According to HSE06, ferroelectric NbLiO3 has a lattice parameter along the a axis of 5.133 angstrom and a length of lattice vector c of 13.843 angstrom. Experimentally, NbLiO3 (R3c) has a = 5.148, c = 13.863 Å (trigonal, 298 K).

At the optB86b-vdW level, CrB-type NbB in Cmcm, no. 63 shows a lattice parameter along the a axis of 3.297 angstrom, a b lattice parameter of 8.731 angstrom and a length of lattice vector c of 3.165 angstrom. As measured, it has a = 3.297, b = 8.722, c = 3.165 Å (on the paper's own axes).

At the PBE level, Na3Si17 in Fd-3m shows a lattice parameter along the a axis of 14.785 angstrom. In the lab, it shows a = 14.717 Å (single crystal, X-ray diffraction from).

At the optB86b-vdW level, half-Heusler NiMnSb shows a lattice parameter along the a axis of 5.869 angstrom. In experiments on it, a = 5.93 Å (single crystal).

According to r²SCAN0, orthoferrite FeSmO3 has a lattice parameter along the a axis of 5.583 angstrom, a b lattice parameter of 7.670 angstrom and a length of lattice vector c of 5.361 angstrom. Measurements on FeSmO3 (Pnma) find a = 5.599 Å (301 K, synchrotron powder XRD, on the paper's own axes).

At the rVV10 level, AgTlTe2 in I-4m2, no. 119 shows a lattice parameter along the a axis of 3.601 angstrom and a length of lattice vector c of 19.085 angstrom. In the lab, it shows a = 3.92, c = 15.22 Å (298 K).

According to MS2, cubic TiSrO3 has a lattice parameter along the a axis of 3.905 angstrom. Measurements on it find a = 3.905 Å (perovskite, 298 K).

According to vdW-DF2, galena (PbS) in Fm-3m has a lattice parameter along the a axis of 6.178 angstrom. Measurements on PbS (Fm-3m) find a = 5.94 Å (300 K).

According to vdW-DF-cx, NiPS3 in C2/m, no. 12 has a lattice parameter along the a axis of 5.755 angstrom, a b lattice parameter of 9.972 angstrom, a length of lattice vector c of 6.464 angstrom and an angle β between lattice vectors a and c of 106.74 deg. In the lab, NiPS3 (C2/m) shows a = 5.81 Å (on the paper's own axes).

At the r²SCANh level, α-Zn2BaAs2 shows a lattice parameter along the a axis of 10.029 angstrom, a b lattice parameter of 4.248 angstrom and a length of lattice vector c of 10.862 angstrom. In experiments on it, a = 10.01, b = 4.246, c = 10.91 Å (diffraction, on the paper's own axes).

At the LDA level, α-SnO in P4/nmm shows a lattice parameter along the a axis of 3.767 angstrom and a length of lattice vector c of 4.656 angstrom. Experiment gives SnO (P4/nmm) a = 3.804, c = 4.826 Å (tetragonal PbO (B10) type).

According to PBE, karelianite (V2O3) has a lattice parameter along the a axis of 4.892 angstrom and a length of lattice vector c of 14.284 angstrom. Experiment gives it a = 4.955 Å (corundum).